PBE predicts that rhombohedral AlGa2InO6 (space group R3) (-3% [11-20] uniaxial strain) has a mean electron effective mass of 0.25 electron masses.
LDA+U gives Li2Mn3GaO8 (space group R-3m) a density of states within about 0.4 eV of the Fermi level of 0.223 states/eV per atom, a spin polarisation near the Fermi level of 99.98 % and a largest spin moment on one atom of 3.350 μB.
PBE+U predicts that rhombohedral V2Mn2BaO8 (space group R-3) has a largest spin moment on one atom of 4.570 μB.
PBEsol gives Ga2SbAs (space group P-4m2) a formation energy of -0.20 eV per atom.
PBE gives hexagonal ReNbSi (space group P-62m) a formation energy of -0.51 eV per atom.
PET-OMAD-S (machine-learned potential) predicts that trigonal InGaBN3 (space group P3m1) (remark: without LO-TO splitting) has a highest zone-center phonon frequency of 1114 cm⁻¹.
r2SCAN gives Ba2BiNbO6 (space group Amm2) a hole mass (harmonic mean over directions) of 0.276 m_e.
MACE-MPA-0+D3(BJ) (machine-learned potential) predicts that In2GaScAs4 (space group P3m1) has a shear modulus (Hill average) of 15.01 GPa, a Young's modulus (Hill average) of 41.40 GPa, an elastic constant C11 of 79.36 GPa, an elastic constant C12 of 46.95 GPa, an elastic constant C13 of 37.87 GPa and an elastic constant C33 of 113.5 GPa.
HSE06@PBE gives 2H-SnS2 (space group P-3m1) (-2.4% biaxial strain in the (0001) plane, other dimensions held) a calculated smallest direct gap of 2.731 eV. Experiment gives unstrained SnS2 (CdI2 type, P-3m1) a smallest direct gap of 2.88 eV (single crystal, forbidden direct transitions, optical absorption).
CHGNet 0.3.0 (machine-learned potential) gives cubic PbGe (space group F-43m) a volume of 34.1 Å³ per atom.
r2SCAN gives L12 Ni3Fe (space group Pm-3m) an elastic Debye temperature of 513.8 K. When Ni3Fe (phase not stated) is measured, the Debye temperature is 400 K (calorimetric, approximate value, specific heat).
PBE gives hexagonal AlNiCo2 (space group P-6m2) (remark: doubtful) a density of states within about 0.2 eV of the Fermi level of 1.204 states/eV per atom.
PBE+D3(BJ) gives tetragonal Zn2HgPSb (space group P4mm) (cell parameters taken from HgZn2PAs) a mean distance from the Sb site to its 5 nearest neighbours of 2.638 Å.
LDA gives monoclinic CrMo2Hf (space group P2/m) a density of states within about 0.2 eV of the Fermi level of 0.804 states/eV per atom and a mean Fermi velocity of 4.636 10⁵ m/s.
PBE predicts that rhombohedral CoMnZr2Se2 (space group R3m) has a formation energy of -0.52 eV per atom.
PBE predicts that a freestanding sheet of V2CO2 has a work function of 6.72 eV.
SevenNet-0 (machine-learned potential) gives HfZrN2 (space group P4/mmm) (at 6 GPa) (remark: without LO-TO splitting) a highest zone-center phonon frequency of 386 cm⁻¹.
PBEsol gives a freestanding sheet of hafnium disulphide a hole mass (harmonic mean over directions) of 0.239 m_e.
LDA predicts that monoclinic W2NbCN2 (space group C2) ([100], [010] shear strain component = +0.75%) has a density of states within about 0.2 eV of the Fermi level of 0.296 states/eV per atom.
PBE+D3 gives tetragonal Cu2BaS2 (space group I4/mmm) (-1% [100] uniaxial strain) a volume of 18.9 Å³ per atom. As measured, unstrained Cu2BaS2 (Pnma) has a volume of 19.67 Å³/atom (diffraction).
r2SCAN gives Pt3Fe (space group Pm-3m) (on the lattice of Co3Fe) a net magnetic moment of 1.00 μB per atom. In experiments on unstrained Pt3Fe (disordered fcc, Fm-3m), the saturation moment per atom is 1 μB (disordered by cold working, low temperature).
MACE-MPA-0 (machine-learned potential) predicts that monoclinic Al2GaInN4 (space group Pm) has a formation energy of -0.78 eV per atom.
MACE-MPA-0 (machine-learned potential) gives cubic AlRuLa2O6 (space group Fm-3m) a shear modulus (Hill average) of 60.40 GPa, a Young's modulus (Hill average) of 164.0 GPa, an elastic constant C11 of 321.3 GPa, an elastic constant C12 of 127.4 GPa, an elastic constant C44 of 43.57 GPa and a Poisson's ratio (Hill average) of 0.358.
r2SCAN+D3(BJ) gives rhombohedral MgBaS2 (space group R-3m) (remark: doubtful: it includes the strain energy of another functional's geometry) a formation energy of -1.98 eV per atom.